SbGaO2Se in P4mm, +1.5% biaxial strain in the (001) plane / HSE06 hybrid DFT / lattice constant a: 3.806 Å / lattice constant c: 5.754 Å / density: 6.025 g/cm³ / mean distance to the nearest neighbour: 2.143 Å / shortest distance from Ga to its first shell of neighbours: 2.031 Å / longest distance from Ga to its first shell of neighbours: 2.031 Å
CsCl-type YSb in Pm-3m / HSE06 hybrid DFT / volume: 27 Å³ per atom [experiment: YSb (Fm-3m): volume = 29.28 Å³/atom (diffraction)]
ZrRuCoMg in F-43m / MACE-MPA-0 (machine-learned potential) / longitudinal speed of sound in a polycrystal: 5.403 km/s / transverse speed of sound in a polycrystal: 2.873 km/s / elastic Debye temperature: 381.5 K
Ga5NAs3Sb in Cm, keeping the In5NAs3Sb lattice / HSE06 hybrid DFT (remark: doubtful: a control may not isolate what it is meant to, or may not be quite as described) / density of states within about 0.2 eV of the Fermi level: 0.105 states/eV per atom
C14H14Cl2HgN2O in P-1, under an applied pressure of 3 GPa / TASK / hole mass (harmonic mean over directions): 3.671 m_e
AuPTe2 in Pm / vdW-DF3-opt2 / computed band gap: 0.0 eV
Sc2MnAgC in P4/mmm / r2SCAN meta-GGA / volume: 16 Å³ per atom
PtAgCuAl in Pmmm, under biaxial strain of +0.8% in the (001) plane / WC / density of states within about 0.2 eV of the Fermi level: 0.368 states/eV per atom / mean Fermi velocity: 7.154 10⁵ m/s
MgLu3Rh3Zn2 in Amm2 / PET-MAD-S 1.6 (machine-learned potential) (remark: without LO-TO splitting) / top optical phonon: 289 cm⁻¹
CrNi3As2 in Ibam / PET-OMat-S (machine-learned potential) / lowest optical phonon at the zone centre (negative if imaginary): -25.29 cm⁻¹
ZrSnSe2Te2 in P-3m1 / r²SCAN+rVV10 / density of states within about 0.2 eV of the Fermi level: 0.249 states/eV per atom
Ca2CoNi3 in C2/m / DFT-LDA / net moment: 0.0 μB per atom